Computed values

formula, symmetry, case, theory, remark, result, experimental value
indium oxide (In2O3), #148, +0.75% shear strain between [11-20] and [1-100], evGW0@PBEsol, -, computed VBM–CBM gap 2.5 eV, "unstrained In2O3 (bixbyite): band gap 2.9 eV (direct, dipole-forbidden)"
Ru2Ga3, #139, -, HSE06, without LO-TO splitting, highest-frequency Γ mode without LO–TO splitting 252 cm-1, -
CsK2Br3, #164, -, LDA, doubtful: it includes the strain energy of another functional's geometry, ΔH_f -2.0 eV/atom, -
Sn4SiGe5, #8, -, PET-OMat-S (machine-learned potential), without LO-TO splitting, highest-frequency Γ mode without LO–TO splitting 346 cm-1, -
Zn2SnGeP4, #82, -, PBEsol, doubtful, average ε_∞ 12.40; long-wavelength refractive index n_∞ averaged over polarisation directions 3.521, -
Sr3ZnGa3Si2, #189, -, PBEsol, -, ΔH_f -0.4 eV/atom, -
V3C2Si, #194, -, HSE06, without LO-TO splitting, highest-frequency Γ mode without LO–TO splitting 723 cm-1, -
Mg2Zn4S5Te, #143, -, PBEsol, -, static ε_r 9, -
Cu2In2Se3S, #5, at 4 GPa, r2SCAN, without LO-TO splitting, highest-frequency Γ mode without LO–TO splitting 318 cm-1, -
TaTi2N3, #186, -, r2SCAN, -, volume 12 Å^3/atom, -
Ge5Si3, #160, +1.2% uniaxial strain along [11-20], HSE06, -, average strain perpendicular to the loading direction -0.224 %, -
Rb2PdF3Cl, #38, -, r2SCAN, without LO-TO splitting, highest-frequency Γ mode without LO–TO splitting 507 cm-1, -
NaAlSe2, #5, -, MACE-MPA-0 (machine-learned potential), -, Voigt–Reuss–Hill shear modulus 3.31 GPa; Young's modulus (Voigt–Reuss–Hill average) 9.12 GPa; Poisson's ratio (Voigt–Reuss–Hill average) 0.377; polycrystalline longitudinal elastic wave velocity v_l 2.675 km s⁻¹; transverse sound velocity v_t of the polycrystalline aggregate 1.188 km s⁻¹; Debye temperature (elastic) 120.0 K, -
Cu5In, C2/m, +1.5% biaxial strain in the (001) plane, PET-OMat-S (machine-learned potential), without LO-TO splitting, highest-frequency Γ mode without LO–TO splitting 227 cm-1, -
Ta3NbW4, #123, -, PBEsol, -, ΔH_f -0.1 eV/atom, -
CdAg2SnTe4, #121, on the lattice of CuAg2SnTe4, PBEsol, without LO-TO splitting, highest-frequency Γ mode without LO–TO splitting 206 cm-1, -
Mg2Cu3P, R-3m, on the lattice of Mg2Cu3As, r2SCAN-L, -, electronic DOS in a window of about ±0.2 eV centered on the Fermi energy 0.278 states/eV per atom, -
CsKCa2Sb2, #99, -, r2SCAN, -, m_e* 0.64 m_0, -
HfMnIrRh, #216, -, PBEsol, -, lowest zone-center optical phonon frequency (negative if imaginary) 152.4 cm-1, -
AuBiOTe, #67, at 1.5 GPa, PBEsol, without LO-TO splitting, highest-frequency Γ mode without LO–TO splitting 378 cm-1, -
Ta3Mo5, #69, -, r2SCAN, -, ΔH_f -0.1 eV/atom, -
AgIn3P2Se2, #115, -, vdW-DF3-opt1, -, computed VBM–CBM gap 0.0 eV, -
LaScAu2O6, P2/m, -, PBEsol, without LO-TO splitting, highest-frequency Γ mode without LO–TO splitting 725 cm-1, -
V4LiCuC2, P-6m2, -, PBEsol, -, ρ(300 K) 52 μΩ cm, -
HfTiNbGe, #99, on the lattice of HfTiNbSn, HLE17, -, electronic DOS in a window of about ±0.2 eV centered on the Fermi energy 0.909 states/eV per atom; mean Fermi velocity ⟨v_F⟩ 2.907 10⁵ m/s, -
BaPdH2, #166, -, vdW-DF-cx, -, hole conductivity effective mass (directional harmonic mean) 0.426 m_0; Voigt–Reuss–Hill shear modulus 8.59 GPa; Young's modulus (Voigt–Reuss–Hill average) 23.55 GPa; elastic stiffness constant C11 62.74 GPa; elastic stiffness constant C12 29.89 GPa, -
RuLiZn2, P4/mmm, -, HSE06, -, computed VBM–CBM gap 0.0 eV, -
HfYB4, #47, -, mBEEF, -, volume 11 Å^3/atom, -
Al4NP3, #115, -, SevenNet-l3i5+D3(BJ) (machine-learned potential), -, lowest zone-center optical phonon frequency (negative if imaginary) 110.8 cm-1, -
TmBi2O4Br, #123, -, MACE-MPA-0 (machine-learned potential), -, volume 18 Å^3/atom, volume 16.95 Å³/atom (diffraction)
MoNiAl2, #225, +1% biaxial strain in the (001) plane, PBEsol, without LO-TO splitting, highest-frequency Γ mode without LO–TO splitting 326 cm-1, -
Sr2Au, I4/mcm, -, SCAN, -, ΔH_f -0.6 eV/atom, -